DFT results

We ran r2SCAN on Pb substituting for Al in Zn2AlTe4 (P-42m) (1 in 4) and found that its lattice constant a is 6.083 angstrom, its cell length c is 5.859 angstrom, its average of the 4 shortest interatomic distances from the doping site is 2.872 angstrom and its per-atom volume change ΔV/V_0 is 1.943 %.
We ran r2SCAN on an Al dopant on a Co site (Al_Co) in CoFe6Pt (Pmmm, #47) (1 in 4) and found that its electronic density of states near the Fermi level (within about 0.4 eV) is 0.526 states/eV per atom, its degree of spin polarisation around E_F is -47.19 % and its maximum spin magnetic moment on a single atom is 3.109 μB.
We ran PBEsol on the (1 0 0) surface plane of AgAuBr4Cl2Cs2 (I4/mmm, #139) (11.3 Å film) and found that its EA is 5.24 eV.
When Al2Mo (Cmcm, #63) is calculated with r2SCAN, the lattice constant a is 3.686 angstrom, the cell parameter along the b axis is 13.29 angstrom and the cell length c is 3.678 angstrom.
We ran PET-OMat-S (machine-learned potential) on Ga substituting for Ge in GeSi5 (Amm2) (1 in 12) and found that its energy of substitution is 0.29 eV.
When the (0 1 0) surface plane of BiMoTi4 (C2/m, #12) (5.1 Å film) is calculated with HSE06, the theoretical VBM–CBM gap is 0.00 eV.
We ran PBEsol on the (11-20) surface plane of As2CrSc (R-3m, #166) (5.6 Å film) and found that its WF is 4.30 eV.
We ran HSE06 on Ag2CdSiTe4 (Fmm2, #42) and found that its theoretical VBM–CBM gap is 1.12 eV.
We ran r2SCAN on the (0 0 1) surface plane of Np2Se5 (P42/nmc, #137) (15.5 Å film) (remark: doubtful: the cells may be in different spin or electronic states, so their differences needn't come from the stated change) and found that its WF is 4.63 eV.
We ran r2SCAN on AuBiOS (Cmme, #67) and found that its volume is 18.5 A^3/atom.
When the (0 1 0) surface plane of CdCu2S3SeSi (Cm, #8) (3.9 Å film) is calculated with HISS, the theoretical VBM–CBM gap is 3.19 eV.
When W substituting for Sc in ScCo (Pm-3m) (1 in 16) is calculated with r2SCAN (remark: doubtful), the energy of substitution is 0.51 eV.
We ran SCAN+rVV10 on a neutral Sb-on-Ga antisite defect (Sb_Ga) (next to 2 As and 2 Sb) in As3Ga2In2Sb (Pmm2, #25) (32-atom cell, from the pure elements) (remark: doubtful: it includes the strain energy of another functional's geometry) and found that its E_form is 1.57 eV.
We ran r2SCAN on InPb3Pd2 (Fmm2, #42) and found that its incompressibility is 75 GPa.
We ran HSE06 on the (0 1 0) surface plane of GeNiTa2 (P21/m, #11) (3.6 Å film) and found that its WF is 4.10 eV.
When the (0 1 0) surface plane of ordered Cs0.2Rb0.8Br (Immm, #71) (10.4 Å film) is calculated with LDA, the EA is 1.96 eV.
When a Ge dopant on a Sb site (Ge_Sb) (site 6 of 6) in Al5InSb6 (Pm, #6) (1 in 12) is calculated with PET-OMat-S (machine-learned potential), the energy of substitution is 0.61 eV.
When a neutral Mo-on-W antisite defect (Mo_W) in ordered W0.5Mo0.5Ru3 (P-3m1, #164) (48-atom cell) is calculated with SG4, the electronic density of states near the Fermi level (within about 0.4 eV) is 1.000 states/eV per atom.
We ran PBEsol on the (10-11) surface plane of magnesium metagermanate ilmenite (12.3 Å film) and found that its EA is 3.47 eV.
We ran LDA on the (1 1 0) surface plane of Rh5ScTi4 (P4/mmm, #123) (8.4 Å film) and found that its WF is 3.91 eV.
When the (1 0 0) surface plane of Br5NiRb2 (I4mm, #107) (7.4 Å film) is calculated with HISS (remark: doubtful: it includes the strain energy of another functional's geometry), the surface energy γ is 0.10 J m-2.
When Cu3As2O8 (P-1) is calculated with r2SCAN+rVV10 (remark: not the ground state), the maximum spin magnetic moment on a single atom is 0.724 μB.
When UN (uranium nitride) (Fm-3m, #225) is calculated with LDA, the incompressibility is 255 GPa. In the lab, UN (Fm-3m) shows a bulk modulus of 206 GPa.
When Cl substituting for Se in rock-salt MgSe (Fm-3m) (1 in 27) is calculated with LDA (remark: doubtful: it includes the strain energy of another functional's geometry), the energy of substitution is -0.04 eV.